crystal	symmetry	system	observed	functional	result
LaAl2Ge2	P-3m1	-0.75% biaxial strain in the (0001) plane	unstrained LaAl2Ge2 (P-3m1): a = 4.297, c = 7.013 Å (powder, X-ray diffraction)	DFT (PBEsol)	unit-cell parameter a 4.242 angstrom; unit-cell edge length c 6.995 angstrom; density 5.152 g/cm^3; average distance from each atom to its closest neighbor 2.647 angstrom; distance from aluminum to the closest atom in its first coordination shell 2.536 angstrom; maximum first-shell Al–neighbour separation r_max 2.572 angstrom
TaHfC2	P4/mmm	at 5 GPa	-	DFT (PBE)	D(E) averaged from about 0.2 eV below to about 0.2 eV above EF 0.259 states/eV per atom; Fermi-surface average of vF 8.203 10⁵ m/s
Ti2YLaO6	Fm-3m, #225	-	-	revPBE	computed band-gap energy 0.00 eV
GaBNAs	P3m1, #156	under an applied pressure of 1.5 GPa	-	LDA+SOC	D(E) averaged from about 0.2 eV below to about 0.2 eV above EF 0.208 states/eV per atom
CuNiRh2	Cm, #8	-0.75% [100] uniaxial strain	-	DFT-LDA	volume per atom 12.0 A^3/atom
ordered Sn0.5Si0.5C	P3m1, #156	-	-	PET-MAD-S 1.6 (machine-learned potential)	ΔEf 0.37 eV atom⁻¹
NbLi3S4	P-43m, #215	-	-	DFT (PBE)	bulk modulus B0 10 GPa
scheelite-type calcium tungstate	-	-2% biaxial strain parallel to (001)	unstrained CaWO4 (I41/a): volume 13.03 Å³/atom (diffraction)	DFT (PBE)	volume per atom 13.2 A^3/atom
Zr2PbSrO6	Pmm2, #25	-	-	SevenNet-l3i5 (machine-learned potential)	ΔEf -2.81 eV atom⁻¹
Ti2HfN2O	I4mm, #107	-	-	MACE-MPA-0 (machine-learned potential)	volume per atom 10.6 A^3/atom
α-cristobalite silica	P4_32_12, #96	applied [001]–[100] shear of +4.5%	-	DFT-LDA	strain energy Es 6.069 meV atom⁻¹; shearing stress 3.014 GPa
ordered Cs0.5Rb0.5Cl	R-3m, #166	-	-	DFT (PBE)	VRH shear modulus G 6.81 GPa; E_VRH 17.42 GPa; elastic modulus C11 21.58 GPa; elastic modulus C12 7.67 GPa; elastic modulus C13 10.14 GPa